Computed values

| compound | space group | case | experimental value | functional | remark | result |
|---|---|---|---|---|---|---|
| monoclinic Mg$_2$Ru$_3$O$_8$ | C2/m, #12 | - | - | DFT (r2SCAN) | - | formation energy from the elements -1.64 eV/atom |
| stannite-type Cu$_2$CdSiTe$_4$ | - | - | - | a photodiode's simulation (drift-diffusion, with HSE06's gap and carriers and r2SCAN's spectrum) | - | bandwidth (BW) as a photodiode 17.13 GHz; bandwidth-efficiency product (BEP) 15.38 GHz; saturation current density J$_{sat}$ 2598.8 A/cm²; quantum efficiency at a wavelength of 980 nm 90 % |
| anti-Th3P4-type Pr$_4$Bi$_3$ | - | - | - | r2SCAN+rVV10, at 300 K with vibrations | - | r2SCAN volume at 300 K including vibrational effects 33.16 Å³/atom |
| monoclinic NaCr$_3$O$_8$ | C2/m, #12 | - | - | Meep, on r2SCAN+U with the gap of HSE06 | - | polarization extinction ratio (PER) of the wire grid at 248 nm 26.9 dB; pass-axis transmittance of the wire grid at 248 nm 48 % |
| Cu2MgSiTe4 | I-42m | (001) surface | - | DFT (r2SCAN) | may be polar | surface energy 0.86 J m-2 |
| orthorhombic Ru$_2$Ge$_3$ | - | - | band gap 0.52 eV (low-temperature, thermal gap), density 9.23 g/cm³ (orthorhombic) | hybrid DFT (HSE06) | - | calculated min. direct gap 0.86 eV; density ρ 9.34 g cm⁻³; E$_{compound}$ − E$_{competing}$ phases -89 meV/atom |
| hexagonal TlNbSe$_2$ | P$\bar{6}$m2, #187 | - | - | DFT (r2SCAN) | - | average volume per atom 23.1 Å³/atom |
| tetragonal YIr$_2$Si$_2$ | I4/mmm, #139 | - | YIr2Si2 (P4/nmm): volume 16.12 Å³/atom (293 K, diffraction) | DFT (r2SCAN) | - | average volume per atom 16.4 Å³/atom |
| monoclinic Na$_3$InS$_3$(001) slab | C2/c, #15 | - | - | DFT (r2SCAN) | - | surface energy 0.34 J m-2 |
| tetragonal TmAgW$_2$O$_8$ | I$\bar{4}$, #82 | temperature: 300 | - | hybrid DFT (HSE06) | - | c-axis κ$_l$ at T = 300 K obtained by solving the BTE at the HSE06 level 1.50 W/(m·K) |
| D03 Fe3Ga | Fm-3m | (211) surface | - | DFT (r2SCAN) | - | workfunction 4.25 eV |
| dolomite-type BaTi(BO$_3$)$_2$ | R$\bar{3}$, #148 | - | - | DFT (r2SCAN) | - | lattice thermal conductivity along the a axis at 300 K from the Boltzmann transport equation with r2SCAN 3.31 W/(m·K); lattice thermal conductivity along the b axis at 300 K (BTE, r2SCAN) 3.31 W/(m·K); phonon thermal conductivity along the c axis at 300 K from r2SCAN Boltzmann transport calculations 0.95 W/(m·K); phonon MFP at 50% of cumulative κ$_L$ at 300 K from the Boltzmann transport equation with r2SCAN 2.0 nm; lattice contribution to the thermal conductivity at 300 K (directional average, single isotope per element, r2SCAN + BTE) 2.55 W/(m·K); 4-phonon to total scattering rate ratio for heat-carrying modes (phonon BTE, r2SCAN, 300 K) 23.8 % |
| MgSc2O4 | Cmce | (100) surface | - | DFT (r2SCAN) | - | ionization energy 6.74 eV |
| monoclinic FeCoB$_2$ | P2$_1$/m, #11 | - | - | DFT (r2SCAN) | - | modulus of elasticity in shear 158 GPa; tensile modulus 396 GPa |
| CeCdTl | P63/mmc | - | - | DFT (r2SCAN) | - | formation energy from the elements -0.40 eV/atom |
| orthorhombic Mg$_5$Rh$_6$Ge(123) slab | Immm, #71 | - | - | DFT (r2SCAN) | - | workfunction 4.34 eV |